How well do first-principles methods describe SrFCl (P4/nmm)?

C33: calculated: SevenNet-l3i5 (machine-learned potential) 65.47 GPa; DFT (LDA) 92.81 GPa; revPBE+D3(BJ) 73.33 GPa | measured: 76.8 GPa (ultrasonic and Brillouin scattering)
Lattice constant a: calculated: DFT (LDA) 4.027 Å | measured: 4.126 Å; 4.11 Å (E0_1 type)
Lattice constant c: calculated: DFT (LDA) 6.807 Å | measured: 6.958 Å